LDA run on MnS2 (manganese disulfide) in No. 42 finished: V/N = 14.9 A^3/atom [lab value: MnS2 (Pa-3): volume = 18.76 Å³/atom (diffraction)]
r²SCAN run on Nb4SiC3 in No. 194 finished: calculated energy band gap = 0.00 eV
PBEsol run on Fe2Cr3O12 in P21/c, on the lattice of Fe2Se3O12 finished: maximum atom-resolved spin moment = 3.692 μB
vdW-DF run on CoNi3Si8 in No. 65, +1.5% biaxial strain parallel to (010) finished: V/N = 14.2 A^3/atom